Calculated properties

At the DFT (PBE) level, La2ZnTi3O10 (I-4m2) (at 4 GPa) shows a calculated band gap of 2.17 eV.

According to MS2, CaAl2Si2-type BaCd2As2 (P-3m1) has a calculated band gap of 0.36 eV. When it is measured, the band gap is 0.73 eV (powder, photoluminescence).

At the HSEsol level, Cd1 S6 Sn5 (Pm, monoclinic) (+1.5% biaxial strain in the (010) plane, other dimensions held) shows a calculated band gap of 1.00 eV.

At the DFT (PBEsol) level, Ir1 Ru1 (P4/mmm, tetragonal) (+1.5% shear strain between [001] and [110]) shows a calculated band gap of 0.00 eV.